Formula, Space group, System, Functional, Remark, Result, measured
NaLaVO4, I4mm, -, DFT (PBE), -, theoretical bandgap energy 0.00 eV, -
SnSiO4, P2, +1% uniaxial strain parallel to [010], rigid-ion Morse (force field), -, volume 14.9 Å³/atom, -
ZrCl4, P2/c, -, PBE+D3(BJ), -, lowest q = 0 optical phonon frequency ν_opt (minus sign if imaginary) 42.53 1/cm; ⟨ε∞⟩ 3.372; directionally averaged long-wavelength refractive index 1.836, -
wurtzite GaN, P63mc, +1.2% biaxial strain in the (11-20) plane, Stillinger-Weber (force field), -, volume 11.7 Å³/atom, unstrained GaN (P63mc): volume = 11.52 Å³/atom (diffraction)
ZrGe2SiO8, Imm2, -, DFT (LDA), -, volume 9.6 Å³/atom, -
ZrSn2S6, -, "sheet, -1% biaxial strain in its plane", DFT (PBEsol), -, theoretical min. direct gap 1.302 eV, -
TaCrN2, P-6, -, AM05, -, DOS near EF (about ±0.4 eV) 0.490 states/eV per atom; spin polarization near EF 59.85 %; highest spin moment of any atom 1.238 μB, -
rock salt VC, Fm-3m, -, DFT (r2SCAN), -, theoretical bandgap energy 0.00 eV, "band gap = 0 eV (NaCl type, a metal, no gap)"
LaCo2GeSi, I4mm, -, SCAN, -, DOS near EF (about ±0.2 eV) 0.591 states/eV per atom, -
TaMn2Al, Fm-3m, -, SevenNet-l3i5 (machine-learned potential), -, lowest q = 0 optical phonon frequency ν_opt (minus sign if imaginary) 121.1 1/cm, -
Pb2Si3CGe4, R3m, -, DFT (r2SCAN), -, DOS near EF (about ±0.2 eV) 0.208 states/eV per atom, -
Cr3Ge, Pm-3m, under biaxial strain of -1.5% in the (111) plane, DFT (PBE), -, ⟨vF⟩ 2.344 10⁵ m/s; ΔE vs. the undeformed cell 5.107 meV/atom; direction-averaged in-plane stress σip (positive for tension) -4.615 GPa, -
HfVS4, P-4m2, -, DFT (PBEsol), -, heat of formation -0.90 eV atom⁻¹, -
GdGa3O6, Cm, under biaxial strain of +1.2% in the (001) plane, DFT (PBE), -, highest spin moment of any atom 6.764 μB; ΔE vs. the undeformed cell 2.419 meV/atom; direction-averaged in-plane stress σip (positive for tension) 2.815 GPa, -
HfZrTiN3, P3m1, -, DFT (PBE), -, volume 11.2 Å³/atom, -
ScAlO3, R32, -, DFT (PBEsol), -, volume 10.0 Å³/atom, "ScAlO3 (Pnma): volume = 9.30 Å³/atom (283 K, diffraction)"
NbMoSe2Te2, -, "sheet, +1.5% biaxial strain in its plane", WC, -, theoretical bandgap energy 0.00 eV, -
Ti2S3Se, -, sheet, DFT (PBE), doubtful, DOS near EF (about ±0.2 eV) 0.158 states/eV per atom, -
CdZn3S3Te, P3m1, -, PET-OMAD-S (machine-learned potential), -, bulk modulus K 62 GPa, -
In2O3, Pbca, +1.5% biaxial strain in the (001) plane, DFT (PBE), doubtful, directionally averaged hole effective mass (harmonic mean) 1.588 m0, -
Zr5C2N3, R-3m, -0.75% biaxial strain in the (0001) plane, DFT (PBE), -, DOS near EF (about ±0.2 eV) 0.256 states/eV per atom; ΔE vs. the undeformed cell 2.325 meV/atom; direction-averaged in-plane stress σip (positive for tension) -3.814 GPa, -
3C-Ag, -, -, GFN1-xTB (tight binding), -, volume 18.9 Å³/atom, "volume = 17.05 Å³/atom (293 K, diffraction)"
Co3TeO6, R3, -, PET-OMat-S (machine-learned potential), not the ground state, lowest q = 0 optical phonon frequency ν_opt (minus sign if imaginary) 121.6 1/cm, -
In2Sb2S3Te3, -, two-dimensional crystal, HSEsol, "doubtful: the k-points may have missed a band edge, or a crossing of bands", theoretical bandgap energy 0.62 eV, -